Calculations on ordered Ge2.5Si0.5N4 (R-3m, #166) ((0001)-plane biaxial strain: +3%, cell clamped out of plane) with HSE06@PBE yield a computed energy gap of 2.84 eV. Calculations on Pb2AlNbO6 (Pmm2) (-1.5% biaxial strain in the (001) plane) with HSE06@PBE yield a computed energy gap of 3.06 eV. With HSE06@PBE, we obtain for Sr2NaAsI2 (P-6m2, #187) a computed energy gap of 1.55 eV. Calculations on MnLi2O2 (Immm, #71) with HSEsol (remark: not the ground state; doubtful: the run may have ended in a false, metastable or unconverged electronic or spin state) yield a computed energy gap of 1.41 eV. Calculations on rutile nickel difluoride with r2SCAN meta-GGA yield a computed energy gap of 3.00 eV. Experiment gives it a band gap of 9.0 eV. With GGA-PBEsol, we obtain for hexagonal LiO (P63/mmc) (+0.75% biaxial strain in the (0001) plane) a computed energy gap of 2.14 eV. Experimentally, unstrained LiO (P63/mmc) has an optical gap of 3.0 eV (powder, 295 K, UV/Vis diffuse reflectance). With HSE06 hybrid DFT, we obtain for ordered Al0.75In0.25As (P-43m, #215) a computed energy gap of 1.95 eV. With HSE06 hybrid DFT, we obtain for ordered Si0.5Ge0.5 (C2/c, #15) (remark: doubtful: the step to a band edge, which was taken from another method's bands, may not hold here) a computed energy gap of 1.10 eV. Experimentally, Si0.5Ge0.5 (alloy, amorphous) has an optical gap of 1.45 eV (film, hydrogenated a-Si,Ge:H, about 50 at.% Ge, glow discharge, Tauc plot). Calculations on Zn3Cd3S5Se (Pmm2, #25) (under 4 GPa) with GGA-PBEsol yield a computed energy gap of 0.00 eV. Calculations on a freestanding sheet of ordered W0.5Mo0.5S2 (uniaxially strained in-plane by +2%, normal to a shortest lattice vector, remaining dimensions unchanged) with GGA-PBEsol yield a computed energy gap of 1.69 eV. With GGA-PBEsol, we obtain for aluminium oxide (R-3, #148) ((0001) biaxial strain, ε = -0.8%) a computed energy gap of 5.85 eV. As measured, unstrained Al2O3 (α, R-3c) has a band gap of 8.8 eV (direct). With PBE0@PBE, we obtain for LuCs3Cl3Br3 (R3m, #160) a computed energy gap of 6.34 eV. Calculations on W6Ta (C2/m, #12) ((001) biaxial strain, ε = -2.4%) with GGA-PBEsol yield a computed energy gap of 0.00 eV. With r2SCAN meta-GGA, we obtain for V3TiO8 (Cm, #8) ((001) biaxial strain, ε = -3.6%) a computed energy gap of 0.00 eV. Calculations on Al6N5P (Cm) (-3% biaxial strain in the (001) plane) with HSE06@PBE yield a computed energy gap of 1.20 eV. Calculations on TiAg2Cs2Te4 (P42/mcm, #132) with HSE06 hybrid DFT yield a computed energy gap of 1.51 eV. With DFT-LDA, we obtain for Pt2Al3 (R-3m, #166) (constrained to the Al3Ni2 lattice) a computed energy gap of 0.00 eV. With LAK, we obtain for a freestanding sheet of lead(II) selenide (biaxially strained in plane by +1%) a computed energy gap of 1.88 eV. With revTPSS, we obtain for Pd4TaCaP4 (C2/m, #12) a computed energy gap of 0.00 eV. With rSCAN, we obtain for Be2CdN2 (P-3m1, #164) (constrained to the MgBe2N2 lattice) a computed energy gap of 3.33 eV. With GGA-PBEsol, we obtain for WLa2Se6 (R-3, #148) (under 1.5 GPa) a computed energy gap of 0.00 eV. Calculations on Ni2CoRuSi8 (Cm, #8) (+2% strain applied along the [100] axis) with GGA-PBE yield a computed energy gap of 0.00 eV. With HSE06@PBE, we obtain for 4H-carborundum (+1% strain applied along the [0001] axis) a computed energy gap of 3.09 eV. In experiments on unstrained SiC (4H, P63mc), the band gap is 3.3 eV. With GGA-PBE, we obtain for MoNbS4 (P-6m2, #187) ((0001)-plane biaxial strain: +4.5%, cell clamped out of plane) a computed energy gap of 0.00 eV. Calculations on MoWSSe3 (P3m1, #156) with GW (G0W0 from PBE) yield a computed energy gap of 1.14 eV. Calculations on zirconium oxide (I41/amd, #141) (constrained to the TiO2 lattice) with GW (G0W0 from PBE) yield a computed energy gap of 5.64 eV. Experiment gives ZrO2 (phase not stated) a band gap of 5.8 eV (gate oxide). Calculations on AlB3N4 (Pmm2, #25) (under 2 GPa) with PBEsol+D3(BJ) yield a computed energy gap of 2.05 eV. With PBE+D3(BJ), we obtain for calcium difluoride (P42/mnm, #136) (under 2.5 GPa) a computed energy gap of 7.09 eV. In experiments on CaF2 (fluorite, Fm-3m) at ambient pressure, the band gap is 12.2 eV (low temperature). Calculations on HfGeSi2O8 (P3m1, #156) with PBE0@PBE yield a computed energy gap of 6.68 eV. With GGA-PBEsol, we obtain for SnZnCdO4 (Imma, #74) ((010)-plane biaxial strain: +1.6%, cell clamped out of plane) a computed energy gap of 0.34 eV. Calculations on ordered Al0.25Ga0.75Sb (P-43m, #215) with GGA-PBE (remark: doubtful: the gap is so narrow that the bands may be crossed or inverted) yield a computed energy gap of 0.05 eV. Calculations on GaB4N5 (R3m, #160) ((10-10) biaxial strain, ε = -1%) with optB88-vdW yield a computed energy gap of 2.50 eV.